| Crystal | Symmetry | Case | Functional | Calculated band gap [eV] | experiment |
|---|---|---|---|---|---|
| (11-20) trigonal LiCuClBr surface | P3m1 | slab thickness = 7.8 Å | HSE06 | 4.1 | - |
| BN | - | sheet | WC | 4.7 | - |
| Al2GaAs3 | Cc | - | PBEsol+D3(BJ) | 1.4 | - |
| hydrophilite (CaCl2) | - | - | PBEsol+SOC | 5.3 | band gap 10.5 eV (single crystal, XPS and quantum yield) |
| Ge2Se3S | C2 | - | PBEsol | 1.4 | - |
| wurtzite InP | P63mc | - | HSE06@PBE | 1.1 | InP (P63mc): band gap 1.42 eV (nanostructure, 300 K, photoluminescence) |
| monoclinic SnGe2Se3 | Cm | - | LDA | 0.2 | - |
| rhombohedral zinc chloride (ZnCl2) | R-3m | sheet, 2 monolayers | HSE06@PBE | 5.8 | - |